Computed values

crystal; symmetry; system; theory; result; experiment
SrNb4O10; P1; -; r2SCAN; "crystallographic density D_x 5.41 g/cm^3; formation energy ΔE_cp relative to the most competing phases 135 meV atom⁻¹; cohesion energy 6.57 eV per atom"; -
Nd5CuBi3; P63/mcm; -; r2SCAN; "spectral width of the hyperbolic region 0.00 eV; chroma C* 1; perceptual lightness L* 71.7; redness (a*) -1; color coordinate b* 0.0; minimum plasma energy over polarizations 1.70 eV"; -
Na2Sn4O9; P-3c1; -; r2SCAN; net spin moment 0.00 μ_B/atom; -
BaNi2(AsO4)2; R-3; temperature: 300; HSE06; "relative contribution of four-phonon processes to the scattering of heat-carrying modes at 300 K, from the Boltzmann transport equation with HSE06 15.5 %; MFP below which phonons contribute 50% of κ_lat at 300 K (HSE06, BTE) 7.4 nm"; -
NiV11O18; P1; -; r2SCAN+U; cell volume per atom 10.1 Å^3/atom; -
β-Mg2Si; -; -; HSE06; "highest zone-centre vibrational wavenumber from HSE06, excluding the LO shift 282 cm-1; IR intensity of the strongest mode (HSE06) 2251 km/mol per formula unit; volume-normalised total infrared band strength at the HSE06 level 35.37 km/mol per Å³; fraction of the total IR intensity in the strongest line (HSE06) 100 %; ν (strongest IR line, HSE06) 282 cm-1"; highest zone-centre phonon = 266.9 cm⁻¹ (300 K, infrared-active TO mode)
Sr3In2Ge; Cmcm; -; r2SCAN+rVV10; cell volume per atom 33.1 Å^3/atom; -
double perovskite Ca2ScTaO6; -; -; r2SCAN; net spin moment 0.00 μ_B/atom; -
Ti4ON; I41md; -; r2SCAN; calculated E_gap 0.00 eV; -
NiSn; P63/mmc; -; r2SCAN; "orientationally averaged coefficient of linear thermal expansion α_L at 300 K from fully quasiharmonic r²SCAN calculations 12.2 ppm/°C; absolute ratio of negative- to positive-Grüneisen mode contributions to thermal expansion at 300 K, calculated with r²SCAN 0.00 %"; -
LN-type ZnSnO3; -; temperature: 300; HSE06; c-axis lattice thermal conductivity at 300 K from the Boltzmann transport equation with HSE06 8.33 W m⁻¹ K⁻¹; -
Sr4NiZn3; Pmm2; -; r2SCAN; "second-largest principal plasma energy ħω_p as a fraction of the largest 0.75; integrated solar absorptance A_sol of an optically flat surface 34 %; visible light transmission (VLT) at 200 nm film thickness 0.00 %; plasmonic quality factor −ε_1/ε_2 at 555 nm 0.85; R at 555 nm 61 %; variation of reflectance R with polarisation at 555 nm 21 points"; -